r²SCAN predicts that Al4 As3 Sb1 (Pmm2, #25) has a mean electron effective mass of 0.25 m_e.
LDA predicts that Ba2 Br3 H3 O3 Sr1 (R3, #146) has a formation energy of -2.4 eV/atom.
r²SCAN predicts that Li6Cl2I3Br (P1) has a static dielectric constant of 5.
HSE predicts that Tl2ZrBr5I (I4mm) has a volume of 38 Å³/atom.
HSE gives Ca1 Fe1 O1 S1 (P2<sub>1</sub>, #4) a shortest distance from Ca to its first shell of neighbours of 2.308 Å and a longest distance from Ca to its first shell of neighbours of 2.309 Å.
GGA-PBEsol predicts that F5 Fr1 Sr2 (I4/mmm, #139) has a formation energy of -3.5 eV/atom.
SG4 gives Cu1 Pd2 Y3 (P4/mmm, #123) a density of states within about 0.2 eV of the Fermi level of 0.599 states/eV per atom.
HSE predicts that Ca1 Ga2 O7 P2 (R32, #155) has a lowest optical phonon at the zone centre (negative if imaginary) of 55.85 cm⁻¹.
HSE gives chalcopyrite CdGeAs<sub>2</sub> (I-42d, #122) (under +2.4% shear between [001] and [110]) a theoretical smallest direct gap of 0.437 eV, an energy relative to the unstrained cell of 2.049 meV/atom and a shear stress of 1.081 GPa. In the lab, unstrained CdGeAs2 (I-42d) shows a band gap of 0.57 eV.
r²SCAN gives Pt1 Ru1 (R-3m, #166) a density of states within about 0.2 eV of the Fermi level of 1.341 states/eV per atom, a mean Fermi velocity of 4.528 10⁵ m/s, a Drude plasma energy (mean over directions) of 8.263 eV, a Drude plasma energy (in the basal plane) of 8.158 eV, a Drude plasma energy (along c) of 8.468 eV and a resistivity times mean free path, ρλ (mean over directions) of 4.139 10⁻¹⁶ Ω m².
LDA predicts that Ga1 In3 S1 Se1 Te2 (Cm, #8) has a mean electron effective mass of 0.10 m_e.
DD-RSH-CAM gives Cs2PbBr4 (C2/m) (-1% biaxial strain in the (010) plane) a theoretical band gap of 4.9 eV.
r²SCAN gives Ge1 Mg3 S4 (I-42m, #121) a static dielectric constant of 10.
SOGGA gives AuAg2Sn (C2/m) a density of states within about 0.4 eV of the Fermi level of 0.301 states/eV per atom.
GGA-PBEsol predicts that Pb4 Se5 Sr1 (Immm, #71) has a transverse speed of sound in a polycrystal of 1.930 km/s and an elastic Debye temperature of 208.7 K.
rVV10 predicts that S1 Se3 Sn1 Ti1 (Cm, #8) has a volume of 24 Å³/atom.
r²SCAN gives Hf1 Pt1 S1 Se3 (Pm, #6) a theoretical smallest direct gap of 0.784 eV.
PET-OMAD-S (machine-learned potential) gives Ge7 S2 Se2 Te3 (C2/m, #12) a volume of 23 Å³/atom.
PET-OMat-S (machine-learned potential) predicts that Sc3Te2Se (P-3m1) has a bulk modulus of 66 GPa.
GGA-PBEsol predicts that Si1 Sn1 (Cm, #8) has a density of states within about 0.2 eV of the Fermi level of 0.080 states/eV per atom.
rev-vdW-DF2 gives TiNb (Fd-3m) a density of states within about 0.2 eV of the Fermi level of 1.988 states/eV per atom and a mean Fermi velocity of 3.293 10⁵ m/s.
HSE predicts that Al3 Ga1 In1 N5 (R3m, #160) (+3% (0001) biaxial strain) has a theoretical smallest direct gap of 2.491 eV.
GGA-PBEsol predicts that SrZrAg2 (P4/mmm) has a lowest optical phonon at the zone centre (negative if imaginary) of 77.52 cm⁻¹.
LDA predicts that Ge1 Pd2 Pt2 (Pm, #6) has a density of states within about 0.4 eV of the Fermi level of 0.596 states/eV per atom.